Simulation summary

## SnB2O3F2 in P31m, trigonal, nanosheet, 3 layers thick
rVV10 results
calculated E_gap: 0.00 eV
experiment: bulk SnB2O3F2 (P31m): band gap 5.1 eV (powder, UV-vis reflectance)